Calculated properties

[rMS-RPBEl] EuGe2-type barium silicide, -0.75% biaxial strain in the (0001) plane: volume = 25 Å³ per atom [experiment: unstrained BaSi2 (P-3m1): volume = 25.20 Å³/atom (diffraction)]
[GGA-PBEsol] tetragonal Li₂Be₂PSb (P4mm, tetragonal): bulk modulus = 53 GPa
[r²SCAN] orthorhombic V₃WSi₂ (Fmm2, orthorhombic), on the lattice of Ta3WSi2: mean distance to the nearest neighbour = 2.578 Å, mean distance from the V site to its 15 nearest neighbours = 2.988 Å
[GGA-PBEsol] orthorhombic W₂AgRh (Pmm2, orthorhombic): formation energy = 0.3 eV per atom
[MACE-MPA-0 (machine-learned potential)] orthorhombic AuAg₃In₂ (Amm2, orthorhombic): shear modulus (Hill average) = 14.11 GPa, Young's modulus (Hill average) = 39.76 GPa, Poisson's ratio (Hill average) = 0.409, longitudinal speed of sound in a polycrystal = 2.932 km/s, transverse speed of sound in a polycrystal = 1.153 km/s, elastic Debye temperature = 144.4 K
[GGA-PBEsol] orthorhombic Ba₂S₃ (Cmc2₁, orthorhombic): static dielectric constant = 19
[r²SCAN] Ru2IrNi2Al5 (P4mm), -1.5% uniaxial strain along [100]: volume = 13 Å³ per atom
[GLLB-SC] GaAlN2 (P4/mmm), +2% biaxial strain in the (100) plane, other dimensions held: calculated band gap = 2.1 eV
[r²SCAN] tetragonal CaRhAl₄Si₂ (P4/mmm, tetragonal): elastic constant C33 = 182.6 GPa, elastic constant C44 = 65.58 GPa, Poisson's ratio (Hill average) = 0.245, longitudinal speed of sound in a polycrystal = 7.075 km/s, transverse speed of sound in a polycrystal = 4.113 km/s, elastic Debye temperature = 520.7 K
[r2SCAN+D3(BJ)] tetragonal Sr₄OSe₃ (P4/mmm, tetragonal): hole mass (harmonic mean over directions) = 0.528 m_e
[HSE06] rhombohedral BaB₂PbO₆ (R3̄, rhombohedral), +3% biaxial strain in the (10-10) plane, other dimensions held: calculated band gap = 3.1 eV
[r²SCAN] monoclinic AgSbO₂ (C2/c, monoclinic), on the lattice of NaSbO2 (remark: without LO-TO splitting): highest zone-center phonon frequency = 598 cm⁻¹
[HSE06+D3] monoclinic CaClI (C2/m, monoclinic): lowest optical phonon at the zone centre (negative if imaginary) = 43.87 cm⁻¹
[LDA] cubic Li₂AuGe (F4̄3m, cubic): calculated band gap = 0.0 eV
[r²SCAN] monoclinic Au₂HgSnTeSe₃ (Cm, monoclinic): density = 7.722 g/cm³, mean distance to the nearest neighbour = 2.550 Å, lattice constant a = 8.996 Å, lattice constant b = 8.461 Å, lattice constant c = 7.552 Å, β of the conventional cell = 126.2 °
[r²SCAN] rhombohedral Mg₃Pb₄S₇ (R3̄m, rhombohedral), +2.25% uniaxial strain along [0001] (remark: without LO-TO splitting): highest zone-center phonon frequency = 333 cm⁻¹
[GGA-PBEsol] zinc-blende mercury(II) telluride: volume = 35 Å³ per atom [experiment: volume = 33.70 Å³/atom (diffraction)]
[r²SCAN] tetragonal SbSO (I4/mmm, tetragonal), +2% uniaxial strain along [110]: lowest optical phonon at the zone centre (negative if imaginary) = -131.3 cm⁻¹
[LDA] tetragonal TiVN (P4/mmm, tetragonal): calculated band gap = 0.0 eV
[r2SCAN+D3(BJ)] H3SBr (R3m), -1.5% uniaxial strain along [1-100] (remark: doubtful: it relaxed to a cell whose proportions differ from the given one's by over 8%): energy relative to the unstrained cell = 0.252 meV/atom, uniaxial stress, positive in tension = -0.353 GPa
[vdW-DF2] tetragonal La₃AuIn₂ (P4/mmm, tetragonal): density of states within about 0.2 eV of the Fermi level = 1.069 states/eV per atom
[HSE06] tetragonal LaIrGa₅ (P4/mmm, tetragonal), on the lattice of LaCoGa5: lowest optical phonon at the zone centre (negative if imaginary) = 80.53 cm⁻¹
[MS0] Co3NiMn4 (Im-3m): net magnetic moment = 2.2 μB per atom
[HSE06] hexagonal ZrNi₂Cd₃ (P6/mmm, hexagonal) (remark: without LO-TO splitting): highest zone-center phonon frequency = 280 cm⁻¹
[HSE06] Ti2WNi (Fm-3m) (remark: without LO-TO splitting): highest zone-center phonon frequency = 281 cm⁻¹
[SevenNet-0 (machine-learned potential)] trigonal Hf₂Zr₂CN₃ (P3̄m1, trigonal): lowest optical phonon at the zone centre (negative if imaginary) = 81.30 cm⁻¹
[PET-OMat-S (machine-learned potential)] LaZn3Al (I4mm): elastic constant C44 = 42.46 GPa, Poisson's ratio (Hill average) = 0.278, longitudinal speed of sound in a polycrystal = 4.355 km/s, transverse speed of sound in a polycrystal = 2.415 km/s, elastic Debye temperature = 294.4 K
[r2SCAN+SOC] rhombohedral BaPdHgIn (R3m, rhombohedral): density of states within about 0.2 eV of the Fermi level = 0.533 states/eV per atom, mean Fermi velocity = 4.963 10⁵ m/s
[vdW-DF3-opt1] Mg3BN3 (P4/mmm), +2% uniaxial strain along [001]: energy relative to the unstrained cell = 3.003 meV/atom, uniaxial stress, positive in tension = 4.864 GPa
[r2SCAN+D3(BJ)] monoclinic BiSbTe₅ (Cm, monoclinic): hole mass (harmonic mean over directions) = 0.587 m_e, shear modulus (Hill average) = 7.53 GPa, Young's modulus (Hill average) = 18.46 GPa, highest zone-centre vibration of the computed cell = 176.6 cm⁻¹, Poisson's ratio (Hill average) = 0.225
[r²SCAN] Ba2ZnF6 (P-3m1) (remark: without LO-TO splitting): highest zone-center phonon frequency = 452 cm⁻¹
[PET-OMat-S (machine-learned potential)] rhombohedral Sc₂SbTe (R3̄m, rhombohedral): volume = 26 Å³ per atom